First-principles data

Neutral Vac_Si (site 3 of 5) in ordered Ge0.5Si2.5N4 [Pm] (28-site supercell) was studied in GGA-PBEsol, where its mean outward shift of the defect site's first shell of neighbours equals 0.150 Å and its largest shift of a host atom equals 0.176 Å.
MgAu2PbSn2 [R3m] was studied in DFT-LDA, where its density of states within about 0.4 eV of the Fermi level equals 0.392 states/eV per atom.
Within GGA-PBE, the WTiIr2O8 (010) surface [Immm] (9.7 Å thick film) is found to have a density of states within about 0.2 eV of the Fermi level of 0.700 states/eV per atom.
Within r2SCAN meta-GGA, neutral Al_B (4-fold site) in InB5Al2N8 [I-4m2] (32-site supercell) is found to have a mean outward shift of the defect site's first shell of neighbours of 0.184 Å and a largest shift of a host atom of 0.189 Å.
Within GGA-PBEsol, neutral Vac_Sb in K2SbNbO6 [Pmm2] (40-site supercell) (remark: doubtful) is found to have a net spin moment of the cell of 5 μB.
Within GGA-PBE, the (110) surface of NiSi2 [Fm-3m] (7.7 Å film) is found to have a density of states within about 0.2 eV of the Fermi level of 0.250 states/eV per atom.
Within PBE+D3(BJ), BiSbSeTe2 [R3m] is found to have a lattice constant a of 4.246 Å, a lattice constant c of 29.45 Å, a density of 7.204 g/cm³, a mean distance to the nearest neighbour of 3.018 Å and a mean spacing of the layers of 9.816 Å.
In the lab, bulk CuSbS2 (Pnma) shows a smallest direct gap of 1.45 eV (powder, diffuse reflectance). Within GGA-PBE, the chalcostibite copper antimony disulfide (010) surface (5.7 Å thick film) is found to have a theoretical smallest direct gap of 0.848 eV.